Computed values

Ir3RuRh6Ni2Al12 in Fmm2, No. 42 / SevenNet-l3i5 (machine-learned potential) / ΔEf: -1.0 eV atom⁻¹
ZrSSe in R3m, No. 160, two-dimensional (2D) nanosheet, 1 monolayer / PBE+D3(BJ) / ΔEf: -1.2 eV atom⁻¹
GeSiO4 in C2221, No. 20 / PBE / ΔEf: -2.2 eV atom⁻¹
PbSiS3 in R3c / PET-MAD-S 1.6 (machine-learned potential) / ΔEf: -0.6 eV atom⁻¹
copper gallium ditelluride in R-3m, No. 166 / PBEsol / ΔEf: -0.1 eV atom⁻¹; vs experiment: CuGaTe2 (I-42d): formation enthalpy -168.2 kJ/mol
GeSi2N4 in P21/m, No. 11 / PET-MAD-S 1.6 (machine-learned potential) / ΔEf: -0.9 eV atom⁻¹
In2PSb in R3m, No. 160 / PBE / ΔEf: -0.1 eV atom⁻¹
Cr2NCl in P3m1, No. 156 / PBEsol (remark: doubtful) / ΔEf: -0.4 eV atom⁻¹
PtPd3Ge2Si2 in Pm, No. 6 / WC (remark: doubtful: it includes the strain energy of another functional's geometry) / ΔEf: -0.6 eV atom⁻¹
K4Sb3 in Cmcm / r2SCAN+D3(BJ) (remark: doubtful: it includes the strain energy of another functional's geometry) / ΔEf: -0.6 eV atom⁻¹
NaLiSe in F-43m / PBEsol (remark: doubtful: it includes the strain energy of another functional's geometry) / ΔEf: -1.1 eV atom⁻¹
In2Ga3As5 in C2 / PBEsol / ΔEf: -0.3 eV atom⁻¹
PtRuPd2Ni2Si3 in Amm2, No. 38 / PBE (remark: doubtful: it includes the strain energy of another functional's geometry) / ΔEf: -0.6 eV atom⁻¹
orthorhombic zinc germanium dinitride / PBEsol+D3 (remark: doubtful: it includes the strain energy of another functional's geometry) / ΔEf: -0.5 eV atom⁻¹
Zn2Cd2SSeTe2 in Pm, No. 6 / PBEsol / ΔEf: -0.5 eV atom⁻¹
Y4P2Se2S in P-42m, No. 111 / r2SCAN (remark: doubtful: it includes the strain energy of another functional's geometry) / ΔEf: -1.5 eV atom⁻¹
Sc2InGaO6 in R3 / PBE / ΔEf: -2.6 eV atom⁻¹
WMoGeSi3 in Cm, No. 8 / r2SCAN / ΔEf: -0.3 eV atom⁻¹
cubic titanium(IV) carbide / PBE / ΔEf: -0.9 eV atom⁻¹; vs experiment: formation enthalpy -185 kJ/mol (NaCl type, 298 K)
MgZn4S5 in R3m, No. 160 / PBE+D3(BJ) / ΔEf: -1.0 eV atom⁻¹
Zn5S4Se in Imm2 / PET-MAD-S 1.6 (machine-learned potential) / ΔEf: -1.0 eV atom⁻¹
Zn2Cd2S3Se in Amm2, No. 38 / r2SCAN / ΔEf: -0.9 eV atom⁻¹
ZrTi2NbB8 in Cmmm / PBEsol / ΔEf: -1.0 eV atom⁻¹
LiCuO in I4/mmm / PBE (remark: doubtful: it includes the strain energy of another functional's geometry) / ΔEf: -1.2 eV atom⁻¹; vs experiment: formation enthalpy -391.9 kJ/mol (powder, 298 K, oxide melt drop solution calorimetry)
Hf3SiO8 in R-3, No. 148 / r2SCAN (remark: doubtful: it includes the strain energy of another functional's geometry) / ΔEf: -3.5 eV atom⁻¹
In6Ga2Te7S in Amm2 / r2SCAN / ΔEf: -0.4 eV atom⁻¹
InSc2N3 in Immm, No. 71 / LDA / ΔEf: -1.6 eV atom⁻¹
RbLiF2 in C2/c, No. 15 / PBE (remark: doubtful: it includes the strain energy of another functional's geometry) / ΔEf: -2.9 eV atom⁻¹
Zn4TeSe3 in P-43m, No. 215 / PBEsol+D3(BJ) (remark: doubtful: it includes the strain energy of another functional's geometry) / ΔEf: -0.5 eV atom⁻¹
Sc3Al2N5 in Immm, No. 71 / PET-OMat-S (machine-learned potential) / ΔEf: -1.6 eV atom⁻¹
HfZrSn2O8 in Pmm2, No. 25 / MACE-MPA-0 (machine-learned potential) / ΔEf: -2.5 eV atom⁻¹
Sn2GeSi5 in P1, No. 1 / PBEsol / ΔEf: 0.1 eV atom⁻¹